Task: estimate the DFT-PBEsol result for calcite-type scandium orthoborate.
Answer: V/N 10 Å³ per atom
Experiment gives it a volume of 9.93 Å³/atom (diffraction).

Q: What does DFT-PBEsol give for AlH3 (R-3c) (-1% biaxial strain in the (10-10) plane)?
A: The V/N is 8 Å³ per atom.
When unstrained AlH3 (Pnnm) is measured, the volume is 9.52 Å³/atom (293 K, diffraction).

Q: What does GFN1-xTB (tight binding) give for α-gallium sesquioxide (R-3c, rhombohedral) (at p = 6 GPa)?
A: The V/N is 10 Å³ per atom.
Experimentally, Ga2O3 (C2/m) at ambient pressure has a volume of 10.44 Å³/atom (273 K, diffraction).

Task: estimate the DFT-PBE result for IrPt (P4/mmm, tetragonal).
Answer: V/N 15 Å³ per atom

Q: What does PET-OMAD-S (machine-learned potential) give for discandium carbide (P-3m1, trigonal)?
A: The V/N is 18 Å³ per atom.

Task: estimate the MACE-MPA-0 (machine-learned potential) result for SrCd4 (I4/mmm, tetragonal).
Answer: V/N 28 Å³ per atom

Q: What does BLYP give for gold?
A: The V/N is 20 Å³ per atom.
In the lab, it shows a volume of 16.88 Å³/atom (293 K, diffraction).

Q: What does RPBE give for AlB2-type TiB2 (P6/mmm) (-1.5% biaxial strain in the (0001) plane)?
A: The V/N is 9 Å³ per atom.
As measured, unstrained TiB2 (P6/mmm) has a volume of 8.55 Å³/atom (diffraction).

Q: What does PBE+D3(BJ) give for rock salt calcium monosulfide?
A: The V/N is 22 Å³ per atom.
In the lab, it shows a volume of 23.03 Å³/atom (diffraction).

Q: What does PET-OMAD-S (machine-learned potential) give for bcc elemental tantalum (+3% equibiaxial strain in (001))?
A: The V/N is 18 Å³ per atom.
When unstrained Ta (Im-3m) is measured, the volume is 18.06 Å³/atom (diffraction).

Q: What does EAM (force field) give for AgAl3 (I4/mmm, tetragonal)?
A: The V/N is 17 Å³ per atom.

Task: estimate the DFT-r2SCAN result for CuAl (P-6m2, hexagonal).
Answer: V/N 13 Å³ per atom
In the lab, CuAl (C2/m) shows a volume of 14.03 Å³/atom (diffraction).

Task: estimate the DFT-PBE result for aluminium arsenide (uniaxial [111] strain of -3%).
Answer: V/N 23 Å³ per atom
When unstrained AlAs (F-43m) is measured, the volume is 22.67 Å³/atom (diffraction).

Task: estimate the PET-MAD-S 1.6 (machine-learned potential) result for Sb2GaP2As (I-4m2, tetragonal).
Answer: V/N 26 Å³ per atom

Task: estimate the PET-OMAD-S (machine-learned potential) result for ZrTi3N4 (Pm-3m, cubic).
Answer: V/N 10 Å³ per atom

Q: What does PET-OMAD-S (machine-learned potential) give for Cs2ClF (P4/mmm, tetragonal)?
A: The V/N is 35 Å³ per atom.